formula; symmetry; system; method; calculated direct band gap [eV]; measured
CdI2-type VCl2; P-3m1; -; HSEsol; 4.15; -
ZnB12O24H10; #14; geometry optimized at the r²SCAN+rVV10 level; LC-ωPBE; 13.53; -
Li6Rb5B11O22; #5; -; HSE06; 6.17; -
rubidium lead chloride (RbPb2Cl5); #14; -; HSE06, corrected for spin-orbit coupling; 4.12; band gap 4.83 eV (monoclinic)
γ-silver tungsten oxide; -; -; PBE0; 4.10; band gap 3.21 eV (powder, diffuse reflectance)
pyrochlore lanthanum hafnium oxide; #227; -; HSEsol; 5.86; -
BaMn2As2 (barium manganese arsenide); #139; -; MS2; 0.47; -
RhSb3; Im-3; -; HSE06; 0.17; -
VAlTe2O8; #14; -; HSE06+D3; 4.03; band gap 2.9 eV (UV-vis diffuse reflectance)
hexagonal perovskite Nb4Ba5O15; -; -; r²SCAN0; 5.37; smallest direct gap 3.9 eV (powder, diffuse reflectance)
Li2Mo2O11Se2; #31; -; B3LYP; 4.06; -
Ca2CuO3; Immm; -; rVV10; 0.53; -
AuCl3; P21/c; -; r²SCAN; 1.57; -
zinc molybdenum oxide (Zn2Mo3O8); #186; -; r²SCAN+D3; 1.93; smallest direct gap 1.9 eV (single crystal, photoelectrochemical photocurrent spectrum)
scheelite strontium tungstate; -; -; r²SCAN; 4.97; -
spinel zinc manganite; -; -; r²SCAN0; 4.20; band gap 1.7 eV (spinel, p-type)